Q: What does PBE+D3(BJ) give for Si3Ge3N8 in R3 (+4.5% uniaxial strain along [0001]) (remark: doubtful)?
A: The hole effective mass mh* harmonically averaged over directions is 1.356 mₑ.

Q: What does DFT-r2SCAN give for trigonal SrMg₂Bi₂ in P3̄m1?
A: The bulk elastic modulus is 37 GPa.

Q: What does PET-OMat-S (machine-learned potential) give for Ti3Hf2C2N3 in R3m (+1.2% biaxial strain in the (0001) plane)?
A: The cell volume per atom is 11 Å3/atom.

Task: estimate the PBEsol+D3 result for trigonal CdZn₅S₆ in P3m1 (biaxial ε∥ = +2%, (0001) plane).
Answer: effective mass of electrons 0.15 mₑ

Experiment gives K2PtC2 (P-3m1) a = 5.094, c = 5.227 Å (4 K, neutron powder diffraction).
Q: What does DFT-PBEsol give for trigonal K₂PtC₂ in P3̄m1?
A: The cell parameter a is 5.110 Å, the unit-cell edge length c is 5.183 Å, the ρ_calc is 4.213 g/cm^3 and the mean nearest-neighbor separation is 2.100 Å.

Task: estimate the DFT-PBE result for ZrTi3N4 in Cmmm (-0.8% biaxial strain in the (001) plane).
Answer: density of electronic states g(E) within roughly 0.2 eV on either side of the Fermi level 0.418 states/eV per atom, strain-induced change in total energy 2.321 meV per atom and mean biaxial stress (tension positive) -4.467 GPa

Task: estimate the DFT-PBEsol result for rhombohedral Mn₂NH in R3̄m (remark: doubtful: it includes the strain energy of another functional's geometry).
Answer: formation energy from the elements -0.2 eV per atom

Task: estimate the EAM (force field) result for trigonal TaMo₂ in P3̄m1.
Answer: shear modulus (VRH average) 103.3 GPa, Young's modulus E in the Hill approximation 271.8 GPa, C11 384.2 GPa, C12 174.5 GPa, C13 173.7 GPa and C33 394.3 GPa

Q: What does DFT-PBEsol give for cubic NbMo in Pm3̄m?
A: The formation energy from the elements is -0.1 eV per atom.

Q: What does DFT-PBE give for orthorhombic ordered W₀.₅Mo₀.₅N in Pmm2 (biaxial ε∥ = -2%, (010) plane)?
A: The density of electronic states g(E) within roughly 0.2 eV on either side of the Fermi level is 0.517 states/eV per atom, the average vF is 5.530 10⁵ m/s, the strain-induced change in total energy is 18.14 meV per atom and the mean biaxial stress (tension positive) is -14.14 GPa.

Task: estimate the DFT-r2SCAN result for tetragonal IrCo₂Ni in P4/mmm (remark: not the ground state; doubtful: it includes the strain energy of another functional's geometry).
Answer: formation energy from the elements 0.1 eV per atom

Task: estimate the SCAN result for KF in Fm-3m (remark: doubtful).
Answer: hole effective mass mh* harmonically averaged over directions 2.835 mₑ

Q: What does TPSS give for trigonal VReS₂Se₂ in P3m1 (lattice parameters set to TaReS₂Se₂ values)?
A: The spin polarization near EF is -21.22 % and the maximum local spin moment is 0.603 μB.

Task: estimate the DFT-PBEsol result for monoclinic Ag₂GaAlO₄ in C2/m (under an applied pressure of 5 GPa).
Answer: cell volume per atom 11 Å3/atom

Task: estimate the DFT (LDA) result for orthorhombic W₂MoS₉ in Cmmm (under an applied pressure of 2 GPa).
Answer: density of electronic states g(E) within roughly 0.4 eV on either side of the Fermi level 0.623 states/eV per atom

Experiment gives KO3Br (R3m) a static permittivity of 7.3 (298 K, at 2 MHz).
Q: What does DFT-PBE give for rhombohedral KO₃Br in R3m?
A: The low-frequency dielectric constant is 7.